First-principles data

With PBEsol, we obtain for Ca3SeTe2 in P-6m2 a V/N of 29.4 Å³/atom.

Calculations on a two-dimensional crystal of Bi3SbTe6 (+0.8% in-plane biaxial strain) with MS2 yield an electron affinity (EA) of 4.49 eV.

With PBEsol, we obtain for TiCrC2 in R-3m (-1.5% (11-20) biaxial strain) (remark: doubtful) a strain energy per atom of 8.447 meV/atom.

Experiment gives unstrained MgSiO3 (enstatite (orthopyroxene), Pbca) a density of 3204 kg/m³ (290 K). Calculations on MgSiO3 in C2/m (+2.25% [010] uniaxial strain) with PBE yield a lattice parameter a of 12.67 Å, a unit-cell parameter b of 2.985 Å, a lattice parameter c of 5.629 Å, a ρ of 3.182 g/cc, an average nearest-neighbour interatomic distance of 1.717 Å and a shortest O–neighbor distance in the first coordination shell of 1.605 Å.

With SevenNet-l3i5 (machine-learned potential), we obtain for Mn3Co in Cmmm (remark: without LO-TO splitting) an ω_max(Γ) of 342 1/cm.

With PBEsol, we obtain for B5P3N2 in R3m a CBM effective mass of 0.41 mₑ.

With PBEsol, we obtain for K2TiTeO6 in Amm2 a density of states N(E) averaged over approximately EF ± 0.2 eV of 0.099 states/eV per atom.

Calculations on InGa5PAs5 in Cm (-1.5% (010) biaxial strain) with PBE (remark: doubtful: the gap is so narrow that the bands may be inverted) yield a CBM effective mass of 0.03 mₑ.

With SevenNet-0 (machine-learned potential), we obtain for HfTa2C3 in P-3m1 (-3.6% biaxial strain parallel to (0001), zero out-of-plane strain) a strain energy per atom of 64.46 meV/atom and an average in-plane stress (tensile positive) of -26.41 GPa.

Calculations on NiAs-type TiAs in P63/mmc with PBE yield a density of states N(E) averaged over approximately EF ± 0.2 eV of 0.853 states/eV per atom, a direction-averaged Drude plasma frequency of 3.305 eV, an unscreened plasma energy in the basal plane of 2.873 eV, an intraband plasma frequency ωp (E ∥ c) of 4.033 eV, a product of resistivity and electron mean free path, averaged over directions of 13.53 10⁻¹⁶ Ω m² and a basal-plane resistivity scaling figure of merit (ρ0λ) of 17.55 10⁻¹⁶ Ω m².

Calculations on LiInCl4 in R-3m (at 2 GPa) with PBEsol yield a V/N of 21.0 Å³/atom.

With SevenNet-l3i5 (machine-learned potential), we obtain for SnGeS3Se in P1 an E_form of -0.31 eV/atom.

Experiment gives LiCl (NaCl structure, Fm-3m) a band gap of 9.4 eV. With optB88-vdW, we obtain for LiCl in I4/mmm a calculated minimum direct band gap of 5.708 eV.

With r2SCAN, we obtain for FeN in Fm-3m (remark: not the ground state) a density of states N(E) averaged over approximately EF ± 0.2 eV of 0.731 states/eV per atom, a ⟨vF⟩ of 5.000 10⁵ m/s and a spin polarisation in the vicinity of the Fermi level of -33.97 %.

In the lab, Ag2GeS3 (Cmc21) shows a smallest direct gap of 2.13 eV (powder, UV-vis diffuse reflectance). With r2SCAN, we obtain for Ag2GeS3 in Cmc21 a calculated minimum direct band gap of 1.112 eV.

With PBEsol, we obtain for Mg2Zn2S3Se in P3m1 a calculated band-gap energy of 1.79 eV.

With LDA, we obtain for TiSiO4 in F-43m (remark: doubtful) a hole conductivity effective mass (directional harmonic mean) of 1.603 mₑ.

With r2SCAN, we obtain for W2VGe2Si4 in C2/m a V/N of 13.7 Å³/atom.

Calculations on HfZr3O8 in C2/c with MACE-MPA-0+D3(BJ) (machine-learned potential) yield an E_form of -3.61 eV/atom.

In the lab, Ga2SeS (alloy, P63/mmc) shows an electronic permittivity of 6.21 (single-oscillator fit of optical refractive index). Calculations on Ga2SeS in P63mc with PBE+D3(BJ) (remark: doubtful) yield an orientationally averaged electronic relative permittivity εr,∞ of 7.174 and an orientationally averaged refractive index in the long-wavelength limit of 2.679.

With PBE+D3(BJ), we obtain for a sheet of SnGeSeTe (-1.6% uniaxial strain in its plane, at right angles to a shortest lattice vector) (remark: doubtful) a valence band maximum below the vacuum level of 4.28 eV.

Calculations on Mg5ZnO6 in P31m ([11-20], [0001] shear strain component = +2.25%) with PBE yield a hole conductivity effective mass (directional harmonic mean) of 1.167 mₑ, a strain energy per atom of 1.005 meV/atom and a shear stress of 1.171 GPa.

Calculations on GaBNP in P-6m2 with rev-vdW-DF2 yield an E_form of 1.48 eV/atom.

With PBE+D3(BJ), we obtain for B4N3Sb in Pmm2 a ρ of 3.191 g/cc, an average nearest-neighbour interatomic distance of 1.491 Å, a lattice parameter a of 2.652 Å, a unit-cell parameter b of 6.501 Å, a lattice parameter c of 6.248 Å and a Sb-site bond length averaged over the 3 nearest neighbours of 2.297 Å.